First-principles data

1. Sr4As2ClBr (space group P2/m), +1% biaxial strain in the (100) plane: HSE06 calculated band gap 2.06 eV
2. Hf₃Te₂ (space group I4/mmm), biaxial ε∥ = +0.75%, (001) plane: HSE06+D3(BJ) lowest optical phonon at the zone centre (negative if imaginary) 69.77 cm⁻¹
3. InGaAl₄P₆ (space group P3m1), biaxial ε∥ = -1%, (0001) plane: r2SCAN lattice constant a 3.880 Å, lattice constant c 19.33 Å, density 3.152 g/cm³, mean distance to the nearest neighbour 2.374 Å, shortest distance from In to its first shell of neighbours 2.469 Å, longest distance from In to its first shell of neighbours 2.545 Å
4. NbCu (space group Pmmn): SCAN+rVV10 density of states within about 0.2 eV of the Fermi level 0.528 states/eV per atom, mean Fermi velocity 4.075 10⁵ m/s
5. hcp Au (space group P6₃/mmc), initial structure: hcp: r2SCAN (remark: doubtful: two programs disagree under PBEsol) resistivity at 300 K 3.3 μΩ cm [expt.: Au (Fm-3m): resistivity = 2.3 μΩ cm (bonding wire)]
6. Rh₂CuSi (space group P4/mmm): MACE-MPA-0 (machine-learned potential) elastic constant C44 94.05 GPa, Poisson's ratio (Hill average) 0.339, longitudinal speed of sound in a polycrystal 5.674 km/s, transverse speed of sound in a polycrystal 2.802 km/s, elastic Debye temperature 397.6 K
7. VMo₄ (space group R3̄m): HSE06 density of states within about 0.2 eV of the Fermi level 0.415 states/eV per atom
8. MgSnSe₂ (space group R3̄m): evGW@r²SCAN calculated band gap 0.68 eV
9. VCrB₄ (space group Pmmm): r2SCAN volume 7.8 Å³ per atom
10. NaAgCdGeSe₄ (space group I4̄), uniaxial [100] strain of +1%, laterally clamped: PBEsol lowest optical phonon at the zone centre (negative if imaginary) 22.64 cm⁻¹
11. CsTl₂InCl₆ (space group R3): LDA bulk modulus 14 GPa
12. HfTiSi (space group Ima2): PBEsol+DMFT largest lasting moment of a d shell in the paramagnet 0.108 μB, largest instantaneous moment of a d shell 1.623 μB, mass enhancement of the quasiparticles 1.101
13. hexagonal WC, uniaxial strain ε = +0.8% along [0001]: rev-vdW-DF2 volume 10.4 Å³ per atom [expt.: unstrained WC (P-6m2): volume = 10.38 Å³/atom (diffraction)]
14. Li₂AcBS₄ (space group I4̄2m): AK13 mean electronic relative permittivity 4.661, long-wavelength refractive index (mean over directions) 2.159, birefringence (extraordinary less ordinary index) 0.052
15. Al₃P₂As (space group P3m1), biaxial ε∥ = +1.5%, (0001) plane: ωB97X calculated band gap 6.59 eV
16. CoNi2Zn3 (space group P4/mmm): HSE06 bulk modulus 159 GPa